Computed values

According to PET-OMat-S (machine-learned potential), rhombohedral TlScSe2 [R-3m] (uniaxial [0001] strain of -2.4%) has an energy relative to the unstrained cell of 3.110 meV/atom and a uniaxial stress, positive in tension of -1.538 GPa.
At the PET-MAD-S 1.6 (machine-learned potential) level, scotlandite (lead sulfite) ((010) biaxial strain, ε = +2.25%) shows an energy relative to the unstrained cell of 4.549 meV/atom and a mean in-plane stress, positive in tension of 2.038 GPa.
According to PET-OMat-S (machine-learned potential), an isolated sheet of gallium selenide (biaxially strained in plane by +1.5%) has a lowest optical phonon at the zone centre (negative if imaginary) of 53.31 cm⁻¹.
Measurements on ZnO (P63mc) find a hole mass of 0.59 m_e (wurtzite, single value), a shear modulus of 45.55 GPa (wurtzite, single crystal, 293 K, Hill average from single-crystal constants, ultrasonic pulse), a Young's modulus of 123.5 GPa (polycrystal, 298 K), a C11 of 209.7 GPa (single crystal) and a C12 of 120 GPa (zincite, single crystal, 298 K). According to DFT (PBEsol), wurtzite ZnO [P63mc] has a hole mass (harmonic mean over directions) of 0.391 m_e, a shear modulus (Hill average) of 40.72 GPa, a Young's modulus (Hill average) of 111.8 GPa, an elastic constant C11 of 204.7 GPa and an elastic constant C12 of 124.4 GPa.
According to DFT (PBE), Sr2H3I [P-3m1] (+2% uniaxial strain along [1-100]) (remark: without LO-TO splitting) has a highest zone-center phonon frequency of 915 cm-1.
At the DFT (PBE) level, wurtzite SiGe [P63mc] shows an energy relative to the Pm structure of 20.64 meV/atom.
According to DFT-LDA, rocksalt vanadium nitride [Fm-3m] (at the lattice parameters of VO) has a density of states within about 0.2 eV of the Fermi level of 0.863 states/eV per atom, a mean Fermi velocity of 4.361 10⁵ m/s and a largest spin moment on one atom of 0.000 μB.
At the DFT (PBEsol) level, rhombohedral Zn2HgO3 [R3] ((0001) biaxial strain, ε = +3.6%) shows a calculated band gap of 0.0 eV.
According to DFT (PBEsol), tetragonal Co4Fe5V [P4/mmm] (remark: doubtful) has a density of states within about 0.2 eV of the Fermi level of 0.915 states/eV per atom, a spin polarisation near the Fermi level of -49.63 % and a largest spin moment on one atom of 2.657 μB.
At the optB88-vdW level, orthorhombic GaAuSTe [Fmmm] (at the lattice parameters of InGaSTe) shows a density of states within about 0.2 eV of the Fermi level of 1.130 states/eV per atom.
Experiment gives BiOCl (P4/nmm) a band gap of 3.2 eV (indirect). According to PBE0@PBE, bismoclite (bismuth chloride oxide) has a calculated band gap of 4.3 eV.
According to PW91+U, trigonal MnHgSeTe [P3m1] has a lowest optical phonon at the zone centre (negative if imaginary) of 27.47 cm⁻¹.
At the PW91 level, WC-type molybdenum mononitride [P-6m2] shows a density of states within about 0.2 eV of the Fermi level of 0.561 states/eV per atom and a mean Fermi velocity of 6.131 10⁵ m/s.
At the DFT (PBE) level, a sheet of WTe2 shows a lowest optical phonon at the zone centre (negative if imaginary) of 120.6 cm⁻¹.
At the PET-OMat-S (machine-learned potential) level, NaCl-type indium monotelluride (at p = 1.5 GPa) (remark: without LO-TO splitting) shows a highest zone-center phonon frequency of 77 cm-1.
According to DFT (PBE), tetragonal RbCs2Br3 [I4/mmm] (at the lattice parameters of Cs2RbCl3) has a lowest optical phonon at the zone centre (negative if imaginary) of 16.02 cm⁻¹ and a mean electronic relative permittivity of 2.683.
At the DFT (r2SCAN) level, monoclinic ZnMnTe3O8 [C2] shows a calculated gap between filled and empty bands at the mesh's k-points, which can be wider than the band gap (0 if under 0.1 eV) of 2.19 eV.
At the PBE+D3(BJ) level, ReVS4 [P-6m2] shows a calculated band gap of 0.0 eV.
According to DFT (PBEsol), cubic InAl3P4 [P-43m] (uniaxial [001] strain of -0.5%) has an energy relative to the unstrained cell of 0.138 meV/atom and a uniaxial stress, positive in tension of -0.371 GPa.
At the RPBE level, trigonal Cd6S3Se2Te [P3m1] ((0001) biaxial strain, ε = +1.5%) (remark: doubtful: the gap is so narrow that the bands may be crossed or inverted) shows a calculated smallest direct gap of 0.139 eV.
At the DFT-LDA level, CsCl-type osmium monosilicide shows a density of states within about 0.2 eV of the Fermi level of 0.140 states/eV per atom and an energy relative to the P213 structure of -8.69 meV/atom.
According to DFT (PBE), an isolated sheet of BiMnSbSe4 has a largest spin moment on one atom of 4.264 μB.
According to hybrid DFT (HSE06), an isolated sheet of titanium(III) oxychloride (remark: doubtful: this k-mesh is coarse for a metal) has a work function of 5.0 eV.
In the lab, Co (Fm-3m) shows a Young's modulus of 199.7 GPa (β (fcc), 298 K) and a C11 of 225 GPa (298 K). In the lab, Co (P63/mmc) shows a shear modulus of 76.532 GPa. According to DFT (PBE), cubic cobalt [Fm-3m] has a density of states within about 0.2 eV of the Fermi level of 1.146 states/eV per atom, a mean Fermi velocity of 3.834 10⁵ m/s, a spin polarisation near the Fermi level of -73.63 %, a shear modulus (Hill average) of 100.2 GPa, a Young's modulus (Hill average) of 261.6 GPa and an elastic constant C11 of 302.1 GPa.
At the DFT (PBEsol) level, hexagonal Ni4SiGe [P-6m2] shows a calculated band gap of 0.0 eV.
At the DFT (PBE) level, orthorhombic Zr3HfSe8 [Cmmm] (remark: doubtful: it includes the strain energy of another functional's geometry) shows a formation energy of -1.0 eV/atom.
According to DFT (PBEsol), AgCuPdIn [F-43m] has a density of 10.39 g/cm³, a mean distance to the nearest neighbour of 2.731 Å, a lattice constant a of 6.307 Å and a mean distance from the In site to its 8 nearest neighbours of 2.731 Å.
At the revTPSS level, Pt3CoGeSi3 [Pm] (remark: doubtful: it includes the strain energy of another functional's geometry) shows a formation energy of -0.6 eV/atom.
According to DFT (PBE), orthorhombic WIrO5 [Amm2] ((001) biaxial strain, ε = +0.8%) has a lattice constant a of 3.829 Å, a lattice constant b of 3.993 Å, a lattice constant c of 12.44 Å, a density of 7.961 g/cm³, a mean distance to the nearest neighbour of 1.917 Å and a shortest distance from W to its first shell of neighbours of 1.802 Å.
According to PBE+rVV10L, monoclinic SnNbS4 [P2/m] has a density of states within about 0.2 eV of the Fermi level of 0.444 states/eV per atom.
At the rVV10 level, orthorhombic SnF2Br2 [Cmmm] ((010) biaxial strain, ε = -2.4%) (remark: doubtful) shows a hole mass (harmonic mean over directions) of 2.929 m_e.
At the PET-OMat-S (machine-learned potential) level, monoclinic CrTi2ZrC4 [C2/m] (+1% biaxial strain in (001), no Poisson relaxation) shows an energy relative to the unstrained cell of 3.534 meV/atom and a mean in-plane stress, positive in tension of 5.289 GPa.